{"compound": "tetragonal GdC2", "space_group": "I4/mmm", "system": "(1 1 0) facet, 5.2 Å thick film", "method": "r2SCAN+rVV10", "remark": "not the ground state; doubtful: it includes the strain energy of another functional's geometry", "surface energy [J m⁻²]": 0.9}
{"compound": "MgPb4SnS6", "space_group": "P2/m", "system": "(110) surface, 3.6 Å film", "method": "SevenNet-l3i5 (machine-learned potential)", "surface energy [J m⁻²]": 0.4}
{"compound": "trigonal Li2ClBr", "space_group": "P3m1", "system": "(11-20) facet, 4.0 Å thick film", "method": "HSE06", "calculated band gap [eV]": 6.7}
{"compound": "orthorhombic CoCuO4", "space_group": "Cmmm", "system": "(1 0 0) facet, 9.1 Å thick film", "method": "PBEsol", "average distance from each atom to its closest neighbor [Å]": 1.820, "film thickness measured between the outermost atomic centers [Å]": 8.414, "separation of the closest pair of atoms [Å]": 1.701}
{"compound": "rhombohedral GaAlN2", "space_group": "R-3m", "method": "PBEsol", "calculated minimum direct band gap [eV]": 2.789}
{"compound": "K2Ag2SiGeO6", "space_group": "C2", "system": "Hg substituting for Ag (site 2 of 2), 1 in 6", "method": "PBE", "remark": "doubtful: it includes the strain energy of another functional's geometry", "substitution energy E_sub [eV]": 1.0}
{"compound": "trigonal Ti2C", "space_group": "R-3m", "system": "(11-20) facet, 6.1 Å thick film", "method": "LDA", "workfunction [eV]": 3.4}
{"compound": "monoclinic SiGe", "space_group": "Cm", "method": "PBE", "V/N [Å^3/atom]": 22}
{"compound": "rhombohedral ZrTiC2", "space_group": "R-3m", "method": "revPBE", "density of states N(E) averaged over approximately EF ± 0.4 eV [states/eV per atom]": 0.162}
{"compound": "orthorhombic TaW2Mo", "space_group": "Cmm2", "system": "(0 1 0) facet, 9.0 Å thick film", "method": "PET-OMAD-S (machine-learned potential)", "surface energy [J m⁻²]": 3.1}
{"compound": "rock-salt AgCl", "space_group": "Fm-3m", "system": "Ni dopant on an Ag site, 1 out of 16", "method": "PBEsol", "lattice parameter a [Å]": 5.427, "average distance from the dopant site to its 6 nearest neighbors [Å]": 2.468, "lattice volume change on a per-atom basis [%]": -0.945}
{"compound": "2H-WSe2", "system": "vanadium dopant on a W site, 12.5% V doping, -0.5% biaxial strain in the (0001) plane", "method": "PBE+D3(BJ)", "remark": "doubtful: the moment doesn't fit the electron count, so bands are partly filled on this k-mesh", "total magnetic moment per cell [Bohr magnetons]": 0.648, "largest on-site spin moment [Bohr magnetons]": 0.261}
{"compound": "sudburyite (PdSb)", "system": "(11-20) facet, 8.1 Å thick film", "method": "optB88-vdW", "remark": "doubtful: it includes the strain energy of another functional's geometry", "surface energy [J m⁻²]": 0.9}
{"compound": "orthorhombic Sb2S3", "space_group": "Pnma", "method": "HSE06@PBE", "calculated band gap [eV]": 1.7, "experiment": "band gap = 1.7 eV (antimonite)"}
{"compound": "rock-salt BaS", "space_group": "Fm-3m", "system": "(110) surface, 11.4 Å film", "method": "PBEsol", "electron affinity (EA) [eV]": 2.2, "experiment": "BaS (cubic, Fm-3m): electron affinity = 0.84 eV (800 K)"}
{"compound": "Rb4B4Se5S7", "space_group": "P1", "method": "PET-MAD-S 1.6+D3(BJ) (machine-learned potential)", "V/N [Å^3/atom]": 24}
{"compound": "hexagonal LiO", "method": "HSE06@PBE", "calculated band gap [eV]": 4.2, "experiment": "optical gap = 3.0 eV (powder, 295 K, UV/Vis diffuse reflectance)"}
{"compound": "tetragonal Na3Sn", "space_group": "I4/mmm", "method": "r2SCAN", "density of states N(E) averaged over approximately EF ± 0.4 eV [states/eV per atom]": 0.385}
{"compound": "β-MoB2", "system": "(11-20) facet, 4.5 Å thick film", "method": "r2SCAN", "calculated band gap [eV]": 0.0, "experiment": "bulk MoB2 (hexagonal, P6/mmm): band gap = 0 eV (metallic, no gap)"}
{"compound": "Pb4S2SeTe", "space_group": "C2/m", "system": "(100) surface, 7.0 Å film", "method": "r2SCAN", "average distance from each atom to its closest neighbor [Å]": 2.769, "film thickness measured between the outermost atomic centers [Å]": 6.422, "separation of the closest pair of atoms [Å]": 2.535}
{"compound": "monoclinic MoSSe", "space_group": "Cm", "system": "2D slab, 1 ML", "method": "r2SCAN+D3(BJ)", "IP [eV]": 5.8}
{"compound": "orthorhombic TaMoN2", "space_group": "Pmm2", "method": "PBE", "lattice parameter a [Å]": 2.872, "b-axis length [Å]": 2.914, "lattice parameter c [Å]": 5.043}
{"compound": "orthorhombic WPtPd", "space_group": "Imm2", "method": "EAM (force field)", "min. optical phonon freq. at Γ (imag. as negative) [cm⁻¹]": 67.26}
{"compound": "trigonal Ru2Co2Pt3Ge2Si2", "space_group": "P3m1", "method": "PBEsol", "remark": "doubtful: the cell and its end members may not have kept one structure", "Ru2Co5Ge2Si2–Ru2Pt5Ge2Si2 mixing energy (P3m1 endmembers as reference) [meV per atom]": 50.65}